We ran DFT (PBEsol) on Ca2LaTaO6 (Pmm2) (remark: doubtful) and found that its hole eff. mass (directional harmonic avg.) is 2.894 m_0.
When a nanosheet of molybdenum diselenide (at the lattice parameters of MoS2) is calculated with DFT (PBEsol), the mean nearest-neighbour distance is 2.494 Å, the thickness between the outermost atoms is 3.426 Å and the mean bond length between the Se site and its 3 nearest neighbours is 2.494 Å.
When Sn3Si5 (P-43m) (at the lattice parameters of Si5Ge3) is calculated with B3LYP, the theoretical direct band gap is 1.555 eV.
When Sc2YInO6 (R3) ((0001) plane strained biaxially by +0.5%) is calculated with r2SCAN meta-GGA, the effective mass of electrons is 0.53 m_0.
When Zr2CN (R-3m) is calculated with DFT-LDA, the electronic density of states near the Fermi level (within about 0.4 eV) is 0.259 states/eV per atom.
We ran DFT (PBE) on Ta2Nb2C2TeS (Pmm2) ([010] axis strained by +3%, remaining dimensions unchanged) and found that its electronic density of states near the Fermi level (within about 0.2 eV) is 0.338 states/eV per atom, its E_strained − E_unstrained is 13.51 meV atom⁻¹ and its σ (uniaxial, tension positive) is 9.998 GPa.
When InNaO (P4/mmm) (+1.2% biaxial strain in the (001) plane) is calculated with PET-OMAD-S (machine-learned potential), the E_strained − E_unstrained is 1.385 meV atom⁻¹ and the half-trace of the in-plane stress tensor (compression negative) is 1.082 GPa.
When Au2PdInSn4 (P2/m) ((001) plane strained biaxially by +1.5%) is calculated with SevenNet-l3i5 (machine-learned potential), the E_strained − E_unstrained is 1.812 meV atom⁻¹ and the half-trace of the in-plane stress tensor (compression negative) is 0.791 GPa.
When RuCo2NiSi8 (Cmmm) ((001) plane strained biaxially by -2%) is calculated with PET-OMat-S (machine-learned potential), the volume per atom is 13 Å3/atom.
When Ge (P43212) is calculated with DFT (PBEsol), the VRH shear modulus G is 47.09 GPa, the isotropic Young's modulus in the Voigt–Reuss–Hill (VRH) scheme is 112.0 GPa, the relative total energy (P63/mmc phase taken as zero) is 90.57 meV atom⁻¹, the isotropic Poisson ratio (VRH) is 0.189 and the empirical-model Hv is 7.110 GPa. In the lab, Ge (Fd-3m) shows a shear modulus of 52 GPa (300 K, sqrt(C44(C11-C12)/2) from single-crystal constants), a Poisson's ratio of 0.28 and a microindentation hardness of 800 kgf/mm² (single crystal). In the lab, Ge (diamond, Fd-3m) shows a Young's modulus of 136 GPa (isotropic polycrystal average).
We ran DFT-LDA on SnGeO2 (P4mm) and found that its volume per atom is 15 Å3/atom.
When beta-cobalt is calculated with RPBE, the stiffness matrix element C12 is 152.8 GPa, the stiffness matrix element C44 is 132.2 GPa, the largest local magnetic moment (spin contribution) is 1.688 Bohr magnetons, the isotropic Poisson ratio (VRH) is 0.289, the speed of sound (longitudinal, polycrystalline) is 5.972 km/s and the polycrystalline transverse sound velocity is 3.251 km/s. As measured, it has a C12 of 160 GPa (298 K), a C44 of 92 GPa (298 K) and a Poisson's ratio of 0.337 (β (fcc), 298 K). As measured, Co (P63/mmc) has a longitudinal speed of sound of 5.73 km/s (298 K). As measured, Co (cubic close-packed (fcc), nanocrystalline, Fm-3m) has an ordered moment of 1.8 μB (film, 21.6 nm, for Co, 300 K, SQUID magnetometry). As measured, Co (fcc + hcp) has a transverse speed of sound of 2.98 km/s (polycrystal, cast, mixed 33% fcc and 67% hcp).